Calculations on Ga4Bi3Sb [P-43m] with LDA yield a formation enthalpy of 0.01 eV atom⁻¹.

With LAK, we obtain for Al4AsSb3 [P3m1] (remark: doubtful: it includes the strain energy of another functional's geometry) a formation enthalpy of -0.27 eV atom⁻¹.

Calculations on orthorhombic MoW2Pt6Cu3 [Cmmm] with PET-OMat-S (machine-learned potential) yield a formation enthalpy of -0.26 eV atom⁻¹.

Calculations on tetragonal Ga8As5N3 [I4/mmm] with PBEsol yield a formation enthalpy of 0.30 eV atom⁻¹.

Calculations on FeSnPb [Ima2] with r2SCAN yield a formation enthalpy of 0.23 eV atom⁻¹.

With rVV10, we obtain for monoclinic HfNbS2Te2 [P2/m] a formation enthalpy of -0.98 eV atom⁻¹.

Calculations on triclinic K2AuI2Br3 [P1] with HSE06 yield a formation enthalpy of -1.02 eV atom⁻¹.

Calculations on monoclinic ZrNbSe3Te [Pm] with r2SCAN+rVV10 yield a formation enthalpy of -1.11 eV atom⁻¹.

With SevenNet-0+D3(BJ) (machine-learned potential), we obtain for monoclinic K2SrZn2S4 [C2/m] a formation enthalpy of -1.35 eV atom⁻¹.

Calculations on monoclinic Sr2ZnPBi [P21/m] with HSE06 yield a formation enthalpy of -0.94 eV atom⁻¹.

With MACE-MPA-0 (machine-learned potential), we obtain for monoclinic Ca2LaYGa4SiGe3 [Cm] a formation enthalpy of -0.59 eV atom⁻¹.

Calculations on orthorhombic Sr2Pb2SiGe [Pmn21] with r2SCAN yield a formation enthalpy of -0.35 eV atom⁻¹.

With PBEsol, we obtain for Hf3ZrNi2Ge2Si2 [Cm] a formation enthalpy of -0.89 eV atom⁻¹.

With MACE-MPA-0 (machine-learned potential), we obtain for YZrCoNiAl [Pmm2] a formation enthalpy of -0.45 eV atom⁻¹.

With PBEsol, we obtain for Ag3Pd3InSb [Imm2] a formation enthalpy of -0.21 eV atom⁻¹.

With LDA, we obtain for monoclinic CrPd2Au6 [C2/m] (remark: not the ground state; doubtful: it includes the strain energy of another functional's geometry) a formation enthalpy of 0.03 eV atom⁻¹.

Calculations on CaPtGe [P21/c] with mBEEF (remark: doubtful: it includes the strain energy of another functional's geometry) yield a formation enthalpy of -0.97 eV atom⁻¹.

With N12, we obtain for orthorhombic Zr2Al3 [Fdd2] (remark: doubtful: it includes the strain energy of another functional's geometry) a formation enthalpy of -0.53 eV atom⁻¹. Experimentally, it has a formation enthalpy of -298 kJ/mol (orthorhombic Al3Zr2 type (oF40), 298 K, solution calorimetry in liquid Al).

With PBEsol, we obtain for rhombohedral ZrHgS2 [R-3m] (remark: doubtful: it relaxed to a cell whose proportions differ from the given one's by over 8%) a formation enthalpy of -1.15 eV atom⁻¹.

Calculations on tetragonal Zr4TiIn5 [P4/mmm] with r2SCAN yield a formation enthalpy of -0.40 eV atom⁻¹.

With r2SCAN+SOC, we obtain for hexagonal Pd2AgZn6 [P-62m] (remark: doubtful: it includes the strain energy of another functional's geometry) a formation enthalpy of -0.23 eV atom⁻¹.

With HSE06, we obtain for hexagonal Co2Sn3 [P63/mmc] (remark: doubtful: it includes the strain energy of another functional's geometry) a formation enthalpy of 0.22 eV atom⁻¹.

With r2SCAN, we obtain for Ba2YSnO6 [Fm-3m] a formation enthalpy of -2.75 eV atom⁻¹.

With PBEsol, we obtain for monoclinic Fe3CoRh4As8 [Cm] a formation enthalpy of -0.39 eV atom⁻¹.